Simulation summary

According to r²SCAN+rVV10, TlAgCd2Se4 (Pmn21) has a mean atomic volume of 28.6 Å3/atom.

At the r2SCAN level, sodium rhodium fluoride (Na2RhF6) (P-31m) shows a mean atomic volume of 13.0 Å3/atom.

At the r2SCAN level, tetragonal FeCr2O4 shows a mean atomic volume of 10.4 Å3/atom. Experiment gives FeCr2O4 (Fd-3m) a volume of 10.50 Å³/atom (diffraction).

At the r²SCAN+rVV10 level, RaO (F-43m) shows a mean atomic volume of 28.0 Å3/atom.

According to HSE06, pyrochlore PbTiO3 has a mean atomic volume of 13.3 Å3/atom. In the lab, PbTiO3 (P4mm) shows a volume of 12.62 Å³/atom (298 K, diffraction).

According to PBE0, lithium beryllium vanadium oxide (LiBeVO4) (I-4) has a mean atomic volume of 11.1 Å3/atom.

According to r²SCAN+rVV10, Li6Rh4Pt8Ge3Si3 (P4/mmm) has a mean atomic volume of 12.9 Å3/atom.

At the r²SCAN+rVV10 level, barium niobium telluride (BaNb3Te3) (P63/m) shows a mean atomic volume of 27.6 Å3/atom.

According to HSE06, ordered Ga0.75Al0.25N (Pmn21) has a mean atomic volume of 11.1 Å3/atom.

According to r²SCAN+U, lithium nickel oxide (Li4Ni5O12) (C2/c) has a mean atomic volume of 9.0 Å3/atom.

According to r²SCAN+U, brannerite-type MnV2O6 (C2/m) has a mean atomic volume of 11.3 Å3/atom. In the lab, it shows a volume of 11.39 Å³/atom (diffraction).

According to PBEsol, thorium titanium nitride (Th4TiN5) (Immm) has a mean atomic volume of 15.6 Å3/atom.

At the PBEsol level, the Mg-Rh-Pt-Sn compound Mg5Rh2Pt4Sn (P4/mmm) shows a mean atomic volume of 15.5 Å3/atom.

According to r2SCAN, Mg4Ta6Mo6InGeC9 (Cm) has a mean atomic volume of 13.9 Å3/atom.

According to r2SCAN, hafnium zirconium tin nitride (Hf4Zr2Sn3N4) (P-6m2) has a mean atomic volume of 15.9 Å3/atom.

According to r2SCAN, Cu3SbS3 (P21/c) has a mean atomic volume of 19.0 Å3/atom. As measured, Cu3SbS3 (I-43m) has a volume of 19.51 Å³/atom (diffraction).

According to r²SCAN+rVV10, Tl4TiO4 (C2) has a mean atomic volume of 18.7 Å3/atom.

At the r2SCAN level, ordered In1.5Al0.5O3 (R-3) shows a mean atomic volume of 11.8 Å3/atom.

According to r²SCAN+rVV10, BeSnAsP (I212121) has a mean atomic volume of 20.8 Å3/atom.

At the r2SCAN level, sodium titanium tin boride (NaTi2SnB3) (P-3m1) shows a mean atomic volume of 13.5 Å3/atom.

At the r2SCAN level, nickel germanide (Ni7Ge3) (C2/m) shows a mean atomic volume of 11.3 Å3/atom.

According to r²SCAN+rVV10, NaLi2Ti8Ga7Al2 (Cmcm) has a mean atomic volume of 16.7 Å3/atom.

At the r2SCAN level, strontium palladium oxide (Sr3PdO4) (Pmmm) shows a mean atomic volume of 15.7 Å3/atom.

According to r2SCAN, magnesium iridium gold arsenide (Mg4Ir6AuAs6) (Im-3m) has a mean atomic volume of 16.5 Å3/atom.